At the AM05 level, L11 NiCu (at 1.5 GPa) shows a V/N of 10.7 Å³ per atom.

According to DFT (LDA), Mg2Zn2SeTe3 (#42) (-1% uniaxial strain along [100]) has a V/N of 28.3 Å³ per atom.

At the DFT-PBEsol level, Ti3Si3C5 (#8) shows a V/N of 10.1 Å³ per atom.

According to DFT-PBE, Ni2SiO4 (Fd-3m) (spins ferromagnetic) has a V/N of 9.6 Å³ per atom. In experiments on Ni2SiO4 (Fd-3m), the volume is 9.30 Å³/atom (293 K, diffraction).

At the DFT-PBEsol level, antifluorite rubidium sulphide (-2% biaxial strain in the (001) plane) shows a V/N of 36.6 Å³ per atom. As measured, unstrained Rb2S (Fm-3m) has a volume of 37.31 Å³/atom (diffraction).

According to DFT-PBEsol, Ba4ZrTiSn2O12 (I4/mmm) (-1% biaxial strain in the (100) plane) has a V/N of 13.7 Å³ per atom.

At the DFT-PBE level, cesium silver antimony iodide (#123) (at 6 GPa) shows a V/N of 36.6 Å³ per atom.

At the MACE-MPA-0 (machine-learned potential) level, Ti12In2TlSn (#187) shows a V/N of 18.1 Å³ per atom.

According to DFT-PBEsol, Ag2I3 (#167) has a V/N of 30.4 Å³ per atom.

According to SevenNet-0 (machine-learned potential), SrCaRu2O6 (#121) has a V/N of 12.2 Å³ per atom.

According to DFT-PBE, Ni3Pd (Cmmm) has a V/N of 12.3 Å³ per atom.

According to DFT-r2SCAN, Si2N2O (Cmc21) has a V/N of 11.9 Å³ per atom. As measured, it has a volume of 11.82 Å³/atom (diffraction).